First-principles data

[HSE06+D3(BJ)] black P (space group Cmce), -2.25% uniaxial strain along [100], other dimensions held: strain energy per atom = 6.315 meV per atom, σ (uniaxial, tension positive) = -5.241 GPa
[r2SCAN+D3(BJ)] Sc4Ga3Si5 (space group Cm): atomic volume = 16.9 Å³/atom
[DFT-PBEsol] AlGa₄PN₃Sb (space group Cm, no. 8): atomic volume = 15.3 Å³/atom
[r2SCAN+SOC] Ag₂B (space group Pnnm, no. 58), on the lattice of Pd2B: calculated VBM–CBM gap = 0.00 eV
[hybrid DFT (HSE06)] K2PbHfTe4 (space group P2/m): ΔEf = -0.97 eV/atom
[r2SCAN+D3(BJ)] α-CdP₂, -1.5% uniaxial strain along [010]: frequency of the lowest Γ-point optical mode (negative values denote imaginary frequencies) = 57.39 cm^-1, average ε∞ = 8.786, polarization-averaged long-wavelength refractive index = 2.964 [experiment: unstrained CdP2 (P43212): refractive index 3.422 (single crystal, at 632.8 nm, in the basal plane, 293 K); unstrained CdP2 (tetragonal): electronic permittivity 8.1 (single crystal, in the basal plane, 300 K, infrared reflectivity oscillator fit)]
[PET-OMAD-S (machine-learned potential)] MgZn4S5 (space group R3m): frequency of the lowest Γ-point optical mode (negative values denote imaginary frequencies) = 42.32 cm^-1
[DFT-PBEsol] Y₃AsBi₂ (space group P-3m1, no. 164): atomic volume = 28.0 Å³/atom
[hybrid DFT (HSE06)] ordered HgS₀.₅Te₀.₅ (space group P-4m2, no. 115), +1% biaxial strain in the (001) plane: strain energy per atom = 0.752 meV per atom, mean biaxial stress (tension positive) = 0.450 GPa
[GAM] Cu₃Sr (space group R-3m, no. 166): ΔEf = 0.17 eV/atom
[PET-OMat-S (machine-learned potential)] TiTa2W5 (space group I4/mmm): Hill-averaged shear modulus GH = 66.69 GPa, Hill Young's modulus EH = 182.9 GPa, elastic stiffness c11 = 340.8 GPa, elastic stiffness c12 = 185.8 GPa, elastic stiffness c13 = 184.9 GPa, elastic stiffness c33 = 339.0 GPa
[DFT-PBEsol] rock salt BaO (space group Fm-3m, no. 225) (remark: without LO-TO splitting): top zone-centre optical mode = 95 cm^-1 [experiment: highest zone-centre phonon 146 cm⁻¹ (infrared TO mode)]
[DD-RSH-CAM] Cs2RbTlPd2S4 (space group Cm), +1.12% shear strain between [001] and [010]: calculated smallest valence-to-conduction band gap at the same k-point = 2.833 eV
[DFT-PBEsol] Na₂FrAsS₄ (space group I-42m, no. 121), +2.25% biaxial strain in the (100) plane: frequency of the lowest Γ-point optical mode (negative values denote imaginary frequencies) = 40.85 cm^-1, average ε∞ = 3.909, polarization-averaged long-wavelength refractive index = 1.977
[DFT (r2SCAN)] zinc blende CdSe: directionally averaged lattice thermal conductivity κL at 300 K = 8.791 W/(m K), average κL at 300 K (isotopically pure) = 9.101 W/(m K) [experiment: CdSe (P63mc): thermal conductivity 6.3 W/(m K) (300 K)]
[Stillinger-Weber (force field)] Cd₃SSeTe (space group Imm2, no. 44): atomic volume = 28.6 Å³/atom
[OFR2] Ti₄CN (space group I-4m2, no. 119): DOS near EF (about ±0.2 eV) = 0.509 states/eV per atom
[DFT-PBEsol] Li4CuNI2 (space group Immm) (remark: doubtful): average ε∞ = 5.192, polarization-averaged long-wavelength refractive index = 2.279
[DFT (r2SCAN)] InMn₄Nb (space group F-43m, no. 216): DOS near EF (about ±0.2 eV) = 0.636 states/eV per atom, near-EF spin polarization = 1.17 %, maximum local spin moment = 3.853 μB
[MS-B86bl] CBiO₃ (space group R-3m, no. 166): calculated smallest valence-to-conduction band gap at the same k-point = 2.008 eV
[HSE12] In₄Ni₃Co (space group Im-3m, no. 229) (remark: without LO-TO splitting): top zone-centre optical mode = 221 cm^-1
[DFT-PBEsol] GeInF₅ (space group C2/c, no. 15), on the lattice of GeBiF5: frequency of the lowest Γ-point optical mode (negative values denote imaginary frequencies) = -62.44 cm^-1, average ε∞ = 2.585, polarization-averaged long-wavelength refractive index = 1.608
[r2SCAN+D4] InTlRbCsO₄ (space group P2/m, no. 10): effective mass of electrons = 0.32 m_e
[DFT-PBEsol] Mo₄TiNb (space group Cmmm, no. 65): bulk modulus K = 230 GPa